GGA-PBE predicts that orthorhombic InO4Sb3Se2 [Amm2] (external pressure of 16 GPa) has a DOS near E_F (about ±0.2 eV) of 0.065 states/eV per atom.
Experiment gives TaN (P6/mmm) a volume of 11.31 Å³/atom (diffraction). rev-vdW-DF2 gives δ-tantalum nitride a mean atomic volume of 10.7 Å3/atom.